First-principles data

When AgMnAsS3 (space group Cc) (on the lattice of AgHgAsS3) is calculated with PBE, the average nearest-neighbor distance ⟨dNN⟩ is 2.379 Å and the average Mn-site bond length (4 nearest neighbors) is 2.455 Å.
We ran PBE on GaSb (space group F-43m) (on the lattice of InSb) and found that its bulk modulus B is 14 GPa. Experimentally, unstrained GaSb (zincblende, F-43m) has a bulk modulus of 56.3 GPa.
We ran PET-MAD-S 1.6+D3(BJ) (machine-learned potential) on ferroelectric LN (under uniaxial strain of -1% in the [11-20] direction) and found that its atomic volume is 10 A^3/atom. In experiments on unstrained LiNbO3 (R3c), the volume is 10.62 Å³/atom (293 K, diffraction).
When CsCl-type ZnAu is calculated with PBEsol, the bulk modulus B is 143 GPa. When ZnAu (Pm-3m) is measured, the bulk modulus is 131.5 GPa (single crystal, from measured elastic constants).
We ran rSCAN on Na2S (space group Fm-3m) (remark: doubtful; without LO-TO splitting) and found that its ω_max(Γ) is 234 cm⁻¹.
When MoW (space group Cmmm, No. 65) (under biaxial strain of +1% in the (010) plane) is calculated with PBE, the cell length a is 3.202 Å, the lattice constant b is 4.452 Å, the lattice parameter c is 4.537 Å, the mass per unit volume is 14.37 g/cm^3, the average nearest-neighbor distance ⟨dNN⟩ is 2.742 Å and the shortest W nearest-neighbour distance is 2.742 Å.
When Ti2CO (space group R-3m, No. 166) (under biaxial strain of +1% in the (11-20) plane) is calculated with PBE, the atomic volume is 10 A^3/atom.
We ran PBEsol on ZnCd2MgS4 (space group P3m1, No. 156) and found that its effective mass of electrons is 0.17 m_0.
We ran MACE-MPA-0 (machine-learned potential) on SnSi3Ge4 (space group Amm2, No. 38) (under uniaxial strain of +1.2% in the [010] direction) and found that its atomic volume is 23 A^3/atom.
When Mn2Ni3Pd3N2 (space group P4mm, No. 99) (under uniaxial strain of +1.6% in the [001] direction) is calculated with SevenNet-l3i5 (machine-learned potential), the total energy per atom referenced to zero strain is 1.147 meV atom⁻¹ and the uniaxial stress (+ tensile, − compressive) is 2.763 GPa.
We ran SevenNet-0 (machine-learned potential) on Ru2Co2CuAl3 (space group P2/m) (+1.5% biaxial strain in the (001) plane) and found that its total energy per atom referenced to zero strain is 3.473 meV atom⁻¹ and its ⟨σ∥⟩ (tension positive) is 2.979 GPa.
When Hf2PbBaO6 (space group Pm, No. 6) is calculated with MACE-MPA-0 (machine-learned potential), the ΔEf is -3.1 eV per atom.
When CdPb3S4 (space group Pmmm, No. 47) is calculated with PBE (remark: without LO-TO splitting), the ω_max(Γ) is 241 cm⁻¹.
We ran PBEsol on BaMgPCl (space group P4/nmm) (on the lattice of BaMgAsCl) and found that its average nearest-neighbor distance ⟨dNN⟩ is 2.682 Å and its average P-site bond length (4 nearest neighbors) is 2.714 Å.
When Al4Cu2NiPt (space group Pmmm, No. 47) is calculated with PBEsol (remark: without LO-TO splitting), the ω_max(Γ) is 388 cm⁻¹.
We ran PW91 on Si3ZrO8 (space group Cmmm, No. 65) (remark: doubtful: it includes the strain energy of another functional's geometry) and found that its ΔEf is -2.2 eV per atom.
We ran SevenNet-l3i5+D3(BJ) (machine-learned potential) on Zn3MgS4 (space group Pm, No. 6) (33% unlike-species pairs, Pm ordering) and found that its ΔEf is -1.0 eV per atom.
We ran r²SCAN on Ru2CaSrO6 (space group Imm2, No. 44) (under uniaxial strain of +0.75% in the [100] direction) and found that its atomic volume is 12 A^3/atom.
We ran rev-vdW-DF2 on AlCu2Ag (space group F-43m, No. 216) and found that its DOS near EF (about ±0.2 eV) is 0.268 states/eV per atom and its avg. Fermi velocity vF is 12.54 10⁵ m/s.
When FeB-type TiSi (space group Pnma) is calculated with LDA, the DOS near EF (about ±0.2 eV) is 0.295 states/eV per atom.
When RuMoSiGe (space group Pmm2, No. 25) is calculated with PET-OMat-S (machine-learned potential), the minimum optical phonon frequency ω_min at the Γ point (imaginary modes negative) is 50.02 cm⁻¹.
When NiCoRu2 (space group P2/m, No. 10) is calculated with LAK, the magnetic moment is 1.3 μB per atom.
We ran PBEsol on CoTi (space group Pm-3m, No. 221) and found that its avg. Fermi velocity vF is 3.224 10⁵ m/s and its ΔE relative to P-6m2 is -369.2 meV atom⁻¹.
When t-zirconium dioxide (under uniaxial strain of -1% in the [110] direction) is calculated with PBEsol, the avg. transverse strain εT is 0.218 %.
When MnCdO2 (space group R-3m, No. 166) (under biaxial strain of +2.4% in the (0001) plane) is calculated with AM05, the magnetic moment is 1.2 μB per atom.
We ran PBE on MoVTi2N4 (space group Cm, No. 8) and found that its atomic volume is 10 A^3/atom.
When a sheet of VSe2 is calculated with LDA, the magnetic moment is 0.0 μB per atom.
We ran revPBE on Fe2OSe (space group R-3m) (remark: not the ground state) and found that its magnetic moment is 1.8 μB per atom.
We ran SevenNet-l3i5 (machine-learned potential) on Cs2HfCl6 (space group Fm-3m) and found that its atomic volume is 34 A^3/atom.
When SrNa4Se2F2 (space group P4/mmm, No. 123) (at the lattice parameters of Na4SrTe2F2) is calculated with PBE+D4, the theoretical direct gap Eg,dir is 1.397 eV.
When Ni2AlFe (space group P4/mmm) (-1.5% uniaxial strain along [001]) is calculated with PBE, the cell length a is 2.694 Å, the lattice parameter c is 6.478 Å, the mass per unit volume is 7.071 g/cm^3, the average nearest-neighbor distance ⟨dNN⟩ is 2.490 Å, the shortest Fe nearest-neighbour distance is 2.522 Å and the maximum first-shell Fe–neighbour separation r_max is 2.694 Å.
When Zn2Cu3Ca (space group Cmmm, No. 65) (under biaxial strain of -3% in the (010) plane) is calculated with PET-MAD-S 1.6 (machine-learned potential), the total energy per atom referenced to zero strain is 12.56 meV atom⁻¹ and the ⟨σ∥⟩ (tension positive) is -4.476 GPa.